| Crystal | Space group | Case | Theory | Remark | Result | experiment |
|---|---|---|---|---|---|---|
| TiWO5 | Pmn2_1 | - | DFT-PBE | - | atomic volume 13.5 Å³ per atom | - |
| TiRuNiAl (110) surface | P4mm | 8.7 Å thin film | DFT-PBEsol | - | density of states within about 0.2 eV of the Fermi energy 0.497 states/eV per atom | - |
| YCo2Ge2 | I4/mmm | - | DFT-PBEsol | - | a 3.902 Å; unit cell dimension c 10.02 Å | a = 3.97, c = 10.06 Å (ThCr2Si2-type tetragonal, 300 K, powder x-ray diffraction) |
| Au2Cu3 | C2/m | - | EAM (force field) | - | lowest Γ-point phonon frequency excluding acoustic modes (imaginary reported as negative) 77.93 cm^-1 | - |
| anti-NiAs-type NbN | - | substitutional C impurity at the N site, 1 of 18 replaced | DFT-PBEsol | - | energy of substitution 1.38 eV | - |
| MnO | R-3m | - | AM05 | - | maximum site-projected spin moment 4.029 μB | ordered moment 4.61 μB (for Mn, 2 K, neutron powder diffraction) |
| SrZnNF (100) surface | P4/nmm | 3.7 Å thin film | AM05 | - | E_vac − E_CBM 1.82 eV | - |
| Ga2TeS | - | nanosheet | DFT-PBE | - | mh* (harmonic average over directions) 0.181 m_e | - |
| PdAs2 | I4/mmm | nanosheet, 1-layer | PBE+D3(BJ) | doubtful | cleaving energy 0.95 J m-2 | - |
| PbSn3O8 (010) surface | Cmmm | 10.4 Å thin film | r2SCAN+rVV10 | - | E_vac − E_CBM 6.84 eV | - |
| AlGaPAs | R3m | - | DFT (LDA) | doubtful: the cell and its end members may not have kept one structure | E_mix (ref. Al2PAs and Ga2PAs, both R3m) 9.207 meV atom⁻¹ | - |
| RhNiAl2 (110) surface | P4/mmm | 4.2 Å thin film | DFT-PBEsol | doubtful: it includes the strain energy of another functional's geometry | surface energy σ 1.99 J m-2 | - |